Calculated properties

Q: What does PBEsol+DMFT give for perovskite strontium ferrate(IV) (-3% biaxial strain in the (110) plane)?
A: The largest lasting moment of a d shell in the paramagnet is 3.633 μB and the largest instantaneous moment of a d shell is 3.808 μB.

Q: What does DFT-PBEsol give for AsCuZn [No. 186] (remark: without LO-TO splitting)?
A: The top optical phonon is 236 cm⁻¹.

Task: estimate the DFT-r2SCAN result for Ba2HfO6Zr [No. 123] (-1.6% biaxial strain in the (001) plane).
Answer: volume 14 Å³ per atom

Q: What does BLYP give for NbRuSi [No. 187] (+3% biaxial strain in the (10-10) plane)?
A: The density of states within about 0.2 eV of the Fermi level is 0.670 states/eV per atom, the mean Fermi velocity is 4.282 10⁵ m/s, the energy relative to the unstrained cell is 24.03 meV/atom and the mean in-plane stress, positive in tension is 7.635 GPa.

Q: What does HSEsol give for Mg2O5Te [No. 63]?
A: The volume is 12 Å³ per atom.

Task: estimate the DFT-HSE06 result for Cu2GeSSe2 [No. 36] (+1.2% biaxial strain in the (010) plane).
Answer: calculated smallest direct gap 1.012 eV, energy relative to the unstrained cell 2.294 meV/atom and mean in-plane stress, positive in tension 1.460 GPa

Q: What does r2SCAN+rVV10 give for GeSi3 [Cmme]?
A: The calculated band gap is 0.3 eV.

Task: estimate the HISS+SOC result for Ag3Sb [No. 59] (+1.5% biaxial strain in the (010) plane).
Answer: volume 20 Å³ per atom
Measurements on unstrained Ag3Sb (Pmmn) find a volume of 19.03 Å³/atom (diffraction).

Task: estimate the DFT-r2SCAN result for Bi6Ga5In [No. 156] (-3% biaxial strain in the (0001) plane) (remark: doubtful: differences from other cells or methods may come from unequal k-meshes, smearings or other settings).
Answer: lowest optical phonon at the zone centre (negative if imaginary) 19.24 cm⁻¹

Task: estimate the r2SCAN-L result for Ag3CsK2Sb2 [No. 166].
Answer: volume 33 Å³ per atom

Q: What does DFT-r2SCAN give for BrHSTl2 [No. 11] (-2% uniaxial strain along [100])?
A: The lowest optical phonon at the zone centre (negative if imaginary) is 23.08 cm⁻¹, the mean electronic relative permittivity is 5.701 and the long-wavelength refractive index (mean over directions) is 2.388.

Q: What does SevenNet-0+D3(BJ) (machine-learned potential) give for BiSSb3Te5 [No. 6] (+2.4% uniaxial strain along [001], other dimensions held)?
A: The energy relative to the unstrained cell is 2.569 meV/atom and the uniaxial stress, positive in tension is 0.998 GPa.

Q: What does DFT-PBEsol give for Ga2Sb [No. 194]?
A: The volume is 21 Å³ per atom.

Q: What does DFT (LDA) give for Mg2C3 (magnesium sesquicarbide) [No. 58] (+6.75% shear strain between [001] and [010])?
A: The mean electronic relative permittivity is 5.643 and the long-wavelength refractive index (mean over directions) is 2.375.

Task: estimate the DFT-r2SCAN result for monoclinic Cu2S3Si [No. 9] (+3.6% uniaxial strain along [001]).
Answer: lattice constant a 6.323 Å, lattice constant b 10.96 Å, lattice constant c 6.515 Å, density 3.934 g/cm³, mean distance to the nearest neighbour 2.184 Å and shortest distance from S to its first shell of neighbours 2.101 Å
Experimentally, Cu2S3Si (low-temperature form, Cc) has a = 5.29, c = 10.156 Å (298 K, on the paper's own axes). Experimentally, unstrained Cu2S3Si (low-temperature, Cc) has a density of 3.63 g/cm³.

Task: estimate the HSE12s result for half-Heusler AlGeLi.
Answer: calculated smallest direct gap 2.187 eV